{"compound": "LiNbFeSn", "space_group": "F-43m", "system": "neutral Sn-on-Nb antisite, 32-atom cell", "method": "PBEsol", "remark": "doubtful: the moment doesn't fit the electron count, so bands are partly filled on this k-mesh", "net spin moment of the cell [μB]": 0.597, "largest spin moment on one atom [μB]": 0.132}
{"compound": "Cu2AgPS4", "space_group": "Pmn2_1, no. 31", "system": "palladium substituting for copper (PdCu), 1 of 8 replaced", "method": "HSE06", "calculated gap between filled and empty levels [eV]": 1.139, "net spin moment of the cell [μB]": 1, "largest spin moment on one atom [μB]": 0.603}
{"compound": "Nb3Ti3Ge4", "space_group": "C2, no. 5", "system": "tin substituting for germanium (SnGe) (site 2 of 3), 1 of 12 replaced", "method": "PBEsol", "density of states within about 0.4 eV of the Fermi level [states/eV per atom]": 0.465}
{"compound": "In2PdPt2Zr3Mg", "space_group": "Amm2, no. 38", "method": "r2SCAN+SOC", "remark": "doubtful: it includes the strain energy of another functional's geometry", "energy of formation [eV per atom]": -0.83}
{"compound": "magnesium fluoride (MgF2)", "space_group": "Pbcn, no. 60", "system": "(010) surface plane, slab thickness = 5.6 Å", "method": "GW (G0W0 from PBEsol)", "remark": "doubtful", "calculated band gap [eV]": 11.29, "observed": "bulk MgF2 (P42/mnm): band gap = 12.4 eV (reflectance)"}
{"compound": "RhV2C", "space_group": "P6_3/mmc, no. 194", "system": "(11-20) surface plane, slab thickness = 5.7 Å", "method": "PBEsol", "work function [eV]": 4.25}
{"compound": "CoV8", "space_group": "I4/mmm, no. 139", "system": "(110) surface plane, slab thickness = 6.2 Å", "method": "MACE-MPA-0 (machine-learned potential)", "surface energy [J/m²]": 2.57}
{"compound": "RhAsS", "space_group": "P213", "system": "(110) surface, 8.1 Å film", "method": "MACE-MPA-0 (machine-learned potential)", "surface energy [J/m²]": 1.36}